Computed values

[DFT-PBEsol] Zr2MoRh in P4/mmm, No. 123, neutral vacancy on the Mo sublattice, 32-atom host supercell: density of states N(E) averaged over approximately EF ± 0.4 eV = 0.884 states/eV per atom
[r2SCAN+rVV10] HfZrFe2Cu in Cc: density of states N(E) averaged over approximately EF ± 0.4 eV = 0.972 states/eV per atom, E_mix (ref. Zr2Fe2Cu and Hf2Fe2Cu, both C2/c) = 1.326 meV/atom
[r2SCAN+rVV10] W2N3 in Cm, No. 8 (remark: doubtful: the average over energy may be far from the value at the Fermi level itself, and can even change the other way): density of states N(E) averaged over approximately EF ± 0.4 eV = 0.080 states/eV per atom
[DFT-r2SCAN] Ti4GaSn in P-6m2, No. 187, substitutional Ge on the Ga site, substituted fraction x = 1/6: density of states N(E) averaged over approximately EF ± 0.4 eV = 0.848 states/eV per atom
[DFT-PBEsol] AlB2-type CrB2 in P6/mmm: density of states N(E) averaged over approximately EF ± 0.4 eV = 0.750 states/eV per atom, electron spin polarization in an energy window around EF = 43.53 %, largest single-site spin moment (m_max) = 0.575 Bohr magnetons [experiment: ordered moment = 0.5 μB (hexagonal C32 (AlB2-type), single crystal, for Cr, neutron scattering)]
[optB88-vdW] Sc3SnCN in P-3m1, No. 164, neutral vacancy on the Sc sublattice (next to 6 N), 36-atom host supercell (remark: doubtful): density of states N(E) averaged over approximately EF ± 0.4 eV = 0.351 states/eV per atom
[DFT (LDA)] Zr3Sb4 in I4/mmm, Si substituting for Sb (next to 4 Sb and 6 Zr), 25% Si: density of states N(E) averaged over approximately EF ± 0.4 eV = 0.554 states/eV per atom
[r2SCAN+SOC] Ba4Cu2Au in C2/m: density of states N(E) averaged over approximately EF ± 0.4 eV = 0.766 states/eV per atom
[rev-vdW-DF2] Sr5Ga2Bi in Fmmm, No. 69, substitutional Zn on the Ga site, substituted fraction x = 1/8 (remark: doubtful: the average over energy may be far from the value at the Fermi level itself, and can even change the other way): density of states N(E) averaged over approximately EF ± 0.4 eV = 0.842 states/eV per atom
[DFT-PBEsol] TiRh4Zn2Al in P4/mmm, Ta substituting for Ti, 1 in 4: density of states N(E) averaged over approximately EF ± 0.4 eV = 0.227 states/eV per atom
[r2SCAN+D3(BJ)] Ta2NbWS8 in Pmm2, No. 25, neutral W on the Ta site (site 1 of 2), 24-atom host supercell: density of states N(E) averaged over approximately EF ± 0.4 eV = 0.474 states/eV per atom
[N12] Ba6Cu3AlGa20 in C222 (remark: doubtful): density of states N(E) averaged over approximately EF ± 0.4 eV = 0.356 states/eV per atom